Calculated properties

Within MEAM (force field), MnFe2Ni (space group P4mm) (remark: without LO-TO splitting) is found to have a highest-frequency Γ mode without LO–TO splitting of 253 cm^-1. Within DFT (PBEsol), YS2 (space group C2/m) (remark: without LO-TO splitting) is found to have a highest-frequency Γ mode without LO–TO splitting of 501 cm^-1. In experiments on Sb2SeTe2 (rhombohedral tetradymite-type, R-3m), the highest zone-centre phonon is 168 cm⁻¹ (300 K, polarised micro-Raman). Within PET-OMAD-S+D3(BJ) (machine-learned potential), Sb2SeTe2 (space group P2/m) (remark: without LO-TO splitting) is found to have a highest-frequency Γ mode without LO–TO splitting of 175 cm^-1. Within DFT (PBEsol), IrPdZnSn (space group I-4m2) (remark: without LO-TO splitting) is found to have a highest-frequency Γ mode without LO–TO splitting of 186 cm^-1. MgSc2Pd3 (space group P4/mmm) was studied in MACE-MPA-0 (machine-learned potential) (remark: without LO-TO splitting), where its highest-frequency Γ mode without LO–TO splitting equals 268 cm^-1. MoSn2O6 (space group P42/mnm) was studied in MACE-MPA-0 (machine-learned potential) (remark: without LO-TO splitting), where its highest-frequency Γ mode without LO–TO splitting equals 690 cm^-1. Within DFT (PBEsol), Ta2BP (space group P63/mmc) (remark: without LO-TO splitting) is found to have a highest-frequency Γ mode without LO–TO splitting of 666 cm^-1. Within PET-MAD-S 1.6 (machine-learned potential), NaMg2AlSe4 (space group I-42m) (remark: without LO-TO splitting) is found to have a highest-frequency Γ mode without LO–TO splitting of 359 cm^-1. Within SevenNet-l3i5 (machine-learned potential), SrRuNiO6 (space group P312) (remark: without LO-TO splitting) is found to have a highest-frequency Γ mode without LO–TO splitting of 664 cm^-1. Within EAM (force field), CoPt2Ni3 (space group P3m1) (remark: without LO-TO splitting) is found to have a highest-frequency Γ mode without LO–TO splitting of 296 cm^-1. Within DFT (PBEsol), IrAu2Zn5 (space group I4/mmm) (remark: without LO-TO splitting) is found to have a highest-frequency Γ mode without LO–TO splitting of 197 cm^-1. TaCo6Al5 (space group Cmmm) was studied in EAM (force field) (remark: without LO-TO splitting), where its highest-frequency Γ mode without LO–TO splitting equals 322 cm^-1. Within PET-OMAD-S (machine-learned potential), Mg5La6Ag (space group Cmmm) (remark: doubtful: it relaxed to a cell whose proportions differ from the given one's by over 8%; without LO-TO splitting) is found to have a highest-frequency Γ mode without LO–TO splitting of 211 cm^-1. BaVNiAs2 (space group I-4m2) was studied in DFT (PBEsol) (remark: without LO-TO splitting), where its highest-frequency Γ mode without LO–TO splitting equals 320 cm^-1. Ge9C (space group R3m) was studied in PET-OMAD-S (machine-learned potential) (remark: without LO-TO splitting), where its highest-frequency Γ mode without LO–TO splitting equals 610 cm^-1. Within SevenNet-0 (machine-learned potential), Sc3NiAu2 (space group P-3m1) (remark: without LO-TO splitting) is found to have a highest-frequency Γ mode without LO–TO splitting of 186 cm^-1.